DFT results

Crystal	Space group	Case	Method	Remark	Result	experiment
wurtzite CdS	-	-	DFT (LDA)	-	cell volume per atom 24.2 Å3/atom	volume = 25.12 Å³/atom (diffraction)
pyrochlore Mn₂O₇Y₂	-	collinear AFM, moments changing sign from one (001) plane to the next	PBE+U	doubtful: it includes the strain energy of another functional's geometry	E − EFM (FM-initialized reference) 27.36 meV per Mn atom	-
Cd3ZnSe4	Pm	-	HSE06@PBE	-	computed VBM–CBM gap 1.48 eV	-
MgPbSeTe	R3m	-	DFT-PBE	-	calculated density 6.459 g/cm3; average nearest-neighbor distance ⟨dNN⟩ 2.952 Å; lattice constant a 4.271 Å; length of lattice vector c 21.39 Å; mean Mg-site bond distance (CN = 6) 2.920 Å	-
rock-salt GdN	-	-	SevenNet-0 (machine-learned potential)	-	cell volume per atom 15.6 Å3/atom	volume = 15.62 Å³/atom (diffraction)
GePdPtSi	Pm	-	DFT-PBE	-	cell volume per atom 16.0 Å3/atom	-
MgO₃Ti	Cm	-	MACE-MPA-0 (machine-learned potential)	without LO-TO splitting	ω_max(Γ) 780 cm⁻¹	MgO3Ti (R-3): highest zone-centre phonon = 714 cm⁻¹ (powder, 293 K, Raman spectroscopy)
CuMn₃Zn₄	Cmmm	-	PET-OMat-S (machine-learned potential)	-	modulus of rigidity (Hill average) 45.53 GPa; aggregate Young's modulus Y (VRH) 117.0 GPa; Poisson's ratio (Voigt–Reuss–Hill average) 0.285; longitudinal wave velocity of the polycrystalline aggregate 4.485 km s⁻¹; vt (polycrystal) 2.460 km s⁻¹; Debye characteristic temperature from elastic data 342.8 K	-
AlBe₂Hf₂Sb	P6̄m2	+1.6% biaxial strain in (0001), no Poisson relaxation	DFT (LDA)	-	average DOS within approximately ±0.2 eV of the Fermi level 0.185 states/eV per atom; strain energy per atom 7.590 meV/atom; ⟨σ∥⟩ (tension positive) 4.820 GPa	-
AsI₂KSr₂	P6̄m2	in the RbSr₂AsI₂ lattice	HSE06@PBE	-	computed VBM–CBM gap 1.57 eV	-
AlGaP₃Sb	P3m1	-	PET-OMat-S (machine-learned potential)	without LO-TO splitting	ω_max(Γ) 431 cm⁻¹	-
BaCuO₃Sr	Imm2	-2.25% isotropic strain within the (001) plane	SevenNet-l3i5 (machine-learned potential)	-	cell volume per atom 15.9 Å3/atom	-